| Compound | Symmetry | System | experiment | Theory | Average volume per atom [Å^3/atom] |
|---|---|---|---|---|---|
| InPt6Sb | No. 123 | - | - | r²SCAN | 16.4 |
| ordered HgSe0.8Te0.2 | No. 156 | uniaxial strain ε = -1% along [0001] | - | GGA-PBEsol | 30.0 |
| AlB2-type ZrB2 | No. 191 | uniaxial strain ε = +2% along [0001] | unstrained ZrB2 (P6/mmm): volume 10.18 Å³/atom (diffraction) | HSE | 10.3 |
| W5NbTa2 | No. 42 | - | - | PET-OMAD-S (machine-learned potential) | 16.3 |
| ordered CdSn0.5Ge0.5Bi2 | No. 40 | - | - | GGA-PBEsol | 35.8 |
| Ni5Pt3Mn2 | No. 123 | - | - | MACE-MPA-0 (machine-learned potential) | 13.0 |
| Cd3In4 | No. 166 | under 4.5 GPa | - | GGA-PBEsol | 22.2 |
| ZnSiO3 | No. 38 | - | ZnSiO3 (C2/c): volume 11.05 Å³/atom (diffraction) | GGA-PBEsol | 13.1 |